Ni4 Rh1 (R-3m)
functional: PET-OMat-S (machine-learned potential)
mean atomic volume: 12 Å³/atom

HfSeTe (P-6m2), -1.5% biaxial strain in the (0001) plane
functional: DFT-LDA
mean atomic volume: 25 Å³/atom

S3 Sb2 (C2/m), ε_biax = +1.5% in the (001) plane
functional: MACE-MPA-0+D3(BJ) (machine-learned potential)
mean atomic volume: 25 Å³/atom
experiment: unstrained S3 Sb2 (Pnma): volume = 24.41 Å³/atom (diffraction)

Bi2 Ga2 Te3 (R-3m)
functional: PBE+D3(BJ)
heat of formation: -0.1 eV per atom

MoSSe, sheet, +2% biaxial strain in its plane
functional: r2SCAN meta-GGA
calculated min. direct gap: 1.415 eV

orthorhombic CaTiO3, +2% biaxial (001) strain at constant perpendicular cell length
functional: revPBE
calculated min. direct gap: 2.288 eV
experiment: unstrained CaTiO3 (orthorhombic perovskite, Pnma): smallest direct gap = 3.5 eV (Gamma-Gamma, approximate)

Al1 As2 Ga3 P2 (I2_12_12_1)
functional: HSE06@PBE
calculated band gap: 1.9 eV

Ca1 F6 Mn1 Sr1 (Aea2)
functional: PBE+U
largest atomic spin magnetic moment: 4.680 μB

F4 Na1 Y1 (R-3m), +1% [0001] uniaxial strain
functional: DFT (PBE)
mean transverse strain ε_trans: -0.138 %

CdP2SnS6, sheet
functional: r2SCAN meta-GGA
EA: 3.7 eV

spinel Sn3N4, under 12 GPa pressure
functional: r2SCAN meta-GGA
mean atomic volume: 12 Å³/atom

Ni3 Pt1 (Pm-3m), constrained to the Ni3Fe lattice
functional: MACE-MPA-0 (machine-learned potential)
Hill shear modulus: 137.6 GPa
Young's modulus E in the Hill approximation: 366.8 GPa
stiffness matrix element C11: 483.7 GPa
stiffness matrix element C12: 307.5 GPa
stiffness matrix element C44: 185.5 GPa
Poisson's ratio (Hill): 0.333

Ga1 In1 O6 Sc2 (R3), uniaxially strained by -3% along [0001], zero transverse strain
functional: DFT (PBEsol)
directionally averaged hole effective mass (harmonic mean): 1.439 m0
E_strained − E_unstrained: 8.948 meV atom⁻¹
uniaxial stress (+ tensile, − compressive): -7.865 GPa

Si2 Ti1 Zr1 (P2/m)
functional: LAK
calculated band gap: 0.0 eV

alpha-GeTe (R3m), +1.5% uniaxial strain along [11-20], other dimensions held
functional: PET-MAD-S 1.6 (machine-learned potential)
remark: without LO-TO splitting
ω_max(Γ): 148 cm⁻¹
experiment: unstrained GeTe (rhombohedral, R3m): highest zone-centre phonon = 122 cm⁻¹ (A1 mode, Raman)

Al2 Bi1 O6 Ti1 (R3)
functional: CHGNet 0.3.0 (machine-learned potential)
Hill shear modulus: 44.81 GPa
Young's modulus E in the Hill approximation: 117.8 GPa
stiffness matrix element C11: 178.2 GPa
stiffness matrix element C12: 85.96 GPa
stiffness matrix element C13: 60.50 GPa
stiffness matrix element C33: 183.9 GPa

orthorhombic KGdF4
functional: PBE+U
largest atomic spin magnetic moment: 6.840 μB

AlSbO4 (P3221)
functional: PBE+D3(BJ)
CBM effective mass: 0.67 m0

YbPd2Pb2 (I4/mmm)
functional: PET-OMat-S (machine-learned potential)
remark: doubtful: it relaxed to a cell whose proportions differ from the given one's by over 8%
heat of formation: -0.2 eV per atom

O4 Si1 Ti1 (Pmma)
functional: revPBE
remark: doubtful
CBM effective mass: 1.38 m0

Ag1 La1 O1 Se1 (P3m1)
functional: SevenNet-l3i5+D3(BJ) (machine-learned potential)
stiffness matrix element C44: 6.59 GPa
Poisson's ratio (Hill): 0.416
v_L (polycrystal): 3.632 km/s
polycrystalline transverse sound velocity: 1.378 km/s
θ_D from elastic constants: 163.4 K

C1 Si1 Sn1 Ta1 (Pmm2), under 5 GPa pressure
functional: r2SCAN meta-GGA
largest Ta–ligand distance in the first coordination shell: 3.043 Å
(V − V_0)/V_0: -3.628 %

Ce1 La1 Mg2 (Fm-3m), +1% biaxial (001) strain at constant perpendicular cell length
functional: DFT (PBEsol)
net magnetization: 0.2 μB per atom

Ag1 Au1 In4 Sn4 (C2)
functional: DFT (PBEsol)
DOS within ~0.2 eV of E_F: 0.425 states/eV per atom

Al1 Au1 I1 N1 (R3m)
functional: r2SCAN+D3(BJ)
mean atomic volume: 21 Å³/atom

Mo3 Re1 S5 Se3 (P3m1), ε_biax = -1.6% in the (0001) plane
functional: PBE+D3(BJ)
remark: doubtful: the cells may be in different spin or electronic states, so their differences needn't come from the stated change
DOS within ~0.4 eV of E_F: 0.252 states/eV per atom
E_strained − E_unstrained: 6.484 meV atom⁻¹

Ca2 Cl2 O2 Zn1 (I4/mmm)
functional: PET-OMAD-S (machine-learned potential)
remark: without LO-TO splitting
ω_max(Γ): 599 cm⁻¹

Bi1 O6 Sn2 Ta1 (I4/m)
functional: SevenNet-0 (machine-learned potential)
mean atomic volume: 15 Å³/atom

Eu1 O7 Rb2 Ta2 (Cmcm)
functional: PBE+U
a-axis lattice constant: 22.91 Å
cell parameter along the b axis: 5.708 Å
lattice parameter c: 5.706 Å

Ge7 Si4 Sn1 (Cm), ε_biax = -1.5% in the (010) plane
functional: DFT (PBE)
E_strained − E_unstrained: 5.350 meV atom⁻¹
⟨σ_∥⟩ (tension positive): -2.419 GPa

Mo2 S5 Se3 W2 (P3m1), ε_biax = +1.2% in the (0001) plane
functional: r2SCAN+D3(BJ)
mean atomic volume: 19 Å³/atom

Ga1 La1 O4 Sr1 (I4mm), +1.5% biaxial (110) strain at constant perpendicular cell length
functional: HSE06@PBE
calculated band gap: 5.3 eV